Compound, Space group, Case, Theory, Remark, Result, measured
MgO, Fm-3m, -, vdW-DF3-opt1, -, calculated widest gap near the Fermi level 4.755 eV; calculated gap between filled and empty levels 4.755 eV, band gap 7.8 eV
NbVI6, P-31m, "neutral interstitial vanadium, 24-atom supercell", HSE06+D3(BJ), doubtful, calculated widest gap near the Fermi level 0.691 eV, -
magnesium ditantalate (MgTa2O6), P4_2/mnm, "Co dopant on a Mg site (Co_Mg), 1/4 substitution", r²SCAN+rVV10, -, calculated widest gap near the Fermi level 1.630 eV; calculated gap between filled and empty levels 1.630 eV, undoped MgTa2O6 (P42/mnm): band gap 4.28 eV (absorption edge in optical transmission)
RbC, Pnma, "neutral H interstitial defect (H_i), 32-atom supercell", HSE06 hybrid DFT, -, calculated widest gap near the Fermi level 2.753 eV; calculated gap between filled and empty levels 1.627 eV; net spin moment of the cell 1 μB; largest spin moment on one atom 0.161 μB, -
Si6CGe5, C222, -, r2SCAN meta-GGA, -, calculated widest gap near the Fermi level 0.313 eV; calculated gap between filled and empty levels 0.313 eV, -
In2GaP2As, I-4m2, "Si dopant on a Ga site (Si_Ga), 1/5 substitution", HSE06 hybrid DFT, -, calculated widest gap near the Fermi level 1.055 eV; calculated gap between filled and empty levels 0.000 eV, -
K4MnBr6, R-3c, "neutral Mn vacancy, 44-atom cell", HSE06 hybrid DFT, -, calculated widest gap near the Fermi level 2.458 eV; calculated gap between filled and empty levels 1.036 eV; net spin moment of the cell 13 μB; largest spin moment on one atom 4.667 μB, -
Sb2Se2Te, R3m, -, vdW-DF2, -, calculated widest gap near the Fermi level 0.262 eV; calculated gap between filled and empty levels 0.262 eV, -
Ga4BAs5, I-4, "neutral As monovacancy (V_As) (next to 4 Ga), 40-atom supercell", AM05, -, calculated widest gap near the Fermi level 0.529 eV; calculated gap between filled and empty levels 0.000 eV, -
diniobium pentoxide (Nb2O5), C2/m, "Cr dopant on a Nb site (Cr_Nb), 1/8 substitution", DD-RSH-CAM, -, calculated widest gap near the Fermi level 4.535 eV; calculated gap between filled and empty levels 4.535 eV; net spin moment of the cell 1 μB; largest spin moment on one atom 1.343 μB, undoped Nb2O5 (amorphous): band gap 3.4 eV
SnPSe3, P21/c, "S substituting for Se (site 2 of 3), 1 in 24", HSE06 hybrid DFT, -, calculated widest gap near the Fermi level 2.419 eV; calculated gap between filled and empty levels 2.419 eV, undoped SnPSe3 (P21/c): band gap 1.73 eV (single crystal)
wolframite-type nickel(II) molybdate, P2/c, "Sn dopant on a Ni site (Sn_Ni), 1/4 substitution", HSE06 hybrid DFT, not the ground state; doubtful, calculated widest gap near the Fermi level 1.547 eV; calculated gap between filled and empty levels 0.561 eV; net spin moment of the cell 4 μB; largest spin moment on one atom 1.697 μB, "undoped NiMoO4 (P2/c): band gap 1.7 eV (polycrystal, 295 K, optical reflectance edge)"
H3OBr, R3m, "N substituting for O, 1 in 9", HSE06+D3(BJ), -, calculated widest gap near the Fermi level 4.154 eV; calculated gap between filled and empty levels 1.519 eV; net spin moment of the cell 1 μB, -
K3LaBr6, R-3, "Sr substituting for K (site 1 of 2), 1 in 12", DSH, -, calculated widest gap near the Fermi level 6.407 eV; largest spin moment on one atom 0.106 μB, -
TlAlI4, P21/c, "Te substituting for I (site 1 of 4), 1 in 16", DD-RSH-CAM, doubtful, calculated widest gap near the Fermi level 2.635 eV, -
NaCa2AgBr6, R3, "Mg dopant on a Ca site (Mg_Ca) (site 1 of 2), 1/6 substitution", GW (G0W0@r²SCAN), -, calculated widest gap near the Fermi level 5.335 eV; calculated gap between filled and empty levels 5.335 eV, -
ordered AgAlS0.5Se1.5, C2, -, HSE06 hybrid DFT, -, calculated widest gap near the Fermi level 2.543 eV; calculated gap between filled and empty levels 2.543 eV, -
YSc2N3, Pmmn, "C dopant on a N site (C_N) (next to 4 Sc and 2 Y), x_C = 2.78%", HSE06 hybrid DFT, "doubtful: the run may have ended in a false, metastable or unconverged electronic or spin state", calculated widest gap near the Fermi level 0.637 eV; calculated gap between filled and empty levels 0.000 eV; net spin moment of the cell 0.250 μB; largest spin moment on one atom 0.112 μB, -
ordered USi0.5Ge0.5O4, I-4, "N dopant on an O site (N_O) (next to 1 Ge), x_N = 12.5%", PBEsol+SOC, "doubtful: the moment doesn't fit the electron count, so bands are partly filled on this k-mesh", calculated widest gap near the Fermi level 1.668 eV; calculated gap between filled and empty levels 0.000 eV, -
Cd4Zn2S5Se, P3m1, -, MN12-SX, -, calculated widest gap near the Fermi level 1.547 eV; calculated gap between filled and empty levels 1.547 eV, -
rubidium indium molybdate (RbInMo2O8), P-3m1, "neutral Mo monovacancy (V_Mo), 36-atom supercell", HISS, -, calculated widest gap near the Fermi level 4.377 eV; calculated gap between filled and empty levels 4.377 eV; net spin moment of the cell 6 μB; largest spin moment on one atom 1.872 μB, -
ordered In0.2Ga0.2Al0.6Sb, P1, "As dopant on a Sb site (As_Sb) (next to 2 Al and 2 In), 1/15 substitution", DD-r²SCANH, -, calculated widest gap near the Fermi level 1.365 eV; calculated gap between filled and empty levels 1.365 eV, -
La2W2O9, P-1, -, WC, -, calculated widest gap near the Fermi level 3.000 eV; calculated gap between filled and empty levels 3.000 eV, -
titanium(IV) oxide (TiO2), I4/m, -, GFN1-xTB (tight binding), -, calculated widest gap near the Fermi level 1.858 eV; calculated gap between filled and empty levels 1.858 eV, "TiO2 (anatase, I41/amd): band gap 3.2 eV"
FrRhF6, R-3, "Cl substituting for F, 1 in 18", HISS, doubtful, calculated widest gap near the Fermi level 2.320 eV, -
Hg2ZnO3, Cmc2_1, "neutral O monovacancy (V_O) (2-fold site), 36-atom supercell", r²SCAN+D3(BJ), -, calculated widest gap near the Fermi level 0.662 eV; calculated gap between filled and empty levels 0.662 eV, -
Rb2Ag2ZrSe2Te2, C2, "Cs dopant on a Rb site (Cs_Rb), 1/8 substitution", HSE06 hybrid DFT, -, calculated widest gap near the Fermi level 2.459 eV; calculated gap between filled and empty levels 2.459 eV, -
Bi2SiO5, Cmc21, -, HSE06 hybrid DFT, -, calculated widest gap near the Fermi level 4.066 eV; calculated gap between filled and empty levels 4.066 eV, -
thortveitite-type dimanganese diphosphate, -, "Fe dopant on a Mn site (Fe_Mn), 1/8 substitution", HSE06 hybrid DFT, not the ground state, calculated widest gap near the Fermi level 4.088 eV; calculated gap between filled and empty levels 4.088 eV; net spin moment of the cell 39 μB; largest spin moment on one atom 4.449 μB, -
Pb2ZrTiO6, Pmm2, "F substituting for O (next to 2 Ti), 16.7% F", HSE06 hybrid DFT, -, calculated widest gap near the Fermi level 1.291 eV; calculated gap between filled and empty levels 0.662 eV; net spin moment of the cell 0.998 μB; largest spin moment on one atom 0.887 μB, -
AgTeO3, P2_1/m, "Zn dopant on an Ag site (Zn_Ag) (3-fold site), x_Zn = 25%", HSE06 hybrid DFT, -, calculated widest gap near the Fermi level 1.987 eV; calculated gap between filled and empty levels 0.000 eV, -
Mg2ZnO3, P4/mmm, "Cd dopant on a Zn site (Cd_Zn), 1/8 substitution", HSE06 hybrid DFT, -, calculated widest gap near the Fermi level 3.420 eV; calculated gap between filled and empty levels 3.420 eV, -